DFT results

When Gd15Bi16ScO48 (R3) is calculated with DFT-r2SCAN, the bulk modulus B is 77 GPa.

When Sr2La2CoFeO8 (Amm2) is calculated with DFT-r2SCAN, the elastic shear modulus is 82 GPa and the elastic modulus is 208 GPa.

We ran an optimally tuned hybrid (PBE-based) on CaAl2O4 (monocalcium aluminate) (P21/c, No. 14) and found that its theoretical lowest direct band gap minus fundamental band gap from the optimally tuned hybrid is 0.04 eV, its tuned percentage of short-range HF exchange is 36.6 % and its spatial spread of the Wannier orbital on which the hybrid functional is tuned is 0.91 Å².

When the (001) surface of lanthanum bismuth oxide (La9Bi5O5) (P4/n, No. 85) is calculated with RPBE, the RPBE ΔE_ads(*H) is -0.08 eV.

When K2GeAs2 (Ibam, No. 72) is calculated with G0W0 from r2SCAN (with r2SCAN's spin-orbit coupling added), the theoretical smallest direct gap from G0W0 with spin-orbit coupling is 2.09 eV and the theoretical energy difference between the lowest direct and fundamental quasiparticle gaps (G₀W₀ including spin–orbit coupling) is 0.12 eV.

We ran DFT-r2SCAN on the Sc-Ti-Fe compound ScTi16Fe15 (Fm-3m, No. 225) and found that its cell volume per atom is 13.8 Å³/atom.

We ran DFT-r2SCAN on scandium titanium germanide (Sc2Ti3Ge4) (P21/c, No. 14) and found that its largest local moment is 0.50 Bohr magnetons, its saturation magnetic polarisation Js is 0.12 T, its spin polarization ratio at the Fermi energy (absolute value) is 1 % and its energy change from FM to the most stable non-FM ordering is 5 meV per magnetic atom.

We ran r2SCAN+rVV10 on MgSb4Se7 (P-3m1, No. 164) and found that its magnetic moment is 0.00 μB per atom.

We ran r2SCAN+rVV10 on the (101) surface of sodium mercury telluride (Na2HgTe2) (Ibam, No. 72) and found that its depth of the conduction band minimum below the vacuum level in semilocal DFT is 4.07 eV and its semilocal ionisation potential IP = E_vac − EV is 4.84 eV.

When calcium bismuth telluride (CaBi2Te4) (R-3m, No. 166) is calculated with G0W0 from r2SCAN, the theoretical fundamental band gap from G₀W₀ is 1.16 eV.

We ran r2SCAN+rVV10 on AsO2 (arsenic dioxide) (Pnma, No. 62) and found that its cell volume per atom is 13.4 Å³/atom. In experiments on it, the volume is 13.63 Å³/atom (diffraction).

We ran DFT-r2SCAN on the (001) surface of Pd-Au compound Pd2Au (C2/c, No. 15) (slab: large) and found that its E_ads(O) from r2SCAN is 1.76 eV.

We ran DFT-r2SCAN on SmGa2 (P6/mmm) and found that its equilibrium crystal shape (ECS) elongation is 1, its equilibrium morphology flatness is 1.086, its average surface energy of the equilibrium crystal shape is 1.16 J/m², its formation energy ΔEf for a 5 nm crystallite is -0.604 eV/atom and its sphericity (Wulff construction) is 0.91.

We ran DFT-HSE06 on ScAlB2O6 (R-3, No. 148) and found that its theoretical Eg (direct) is 6.80 eV.

When Mo4IrTi3Cu24Se32 (Cm, No. 8) is calculated with DFT-r2SCAN, the theoretical energy gap is 0.00 eV.

We ran DFT-HSE06 on Ga5As3Te3 (Pc, No. 7) and found that its theoretical Eg (direct) is 0.48 eV and its theoretical energy gap including spin-orbit interaction is 0.34 eV.